SrFe2(SeO3)4 [P2/m]; r2SCAN+U; calculated E_g^dir: 2.58 eV; calculated band gap in the presence of spin-orbit coupling: 2.56 eV
Sb2O3 [Fd-3m]; r2SCANh; calculated E_g^dir: 4.52 eV; calculated band gap in the presence of spin-orbit coupling: 4.25 eV; ρ: 5.36 g/cm³; energy above the convex hull of competing phases: -56 meV per atom [lab value: band gap 4.2 eV (senarmontite), density 5.6 g/cm³ (senarmontite, specific gravity of mineral); Sb2O3 (Pccn): band gap 3.32 eV (powder, UV-Vis diffuse reflectance)]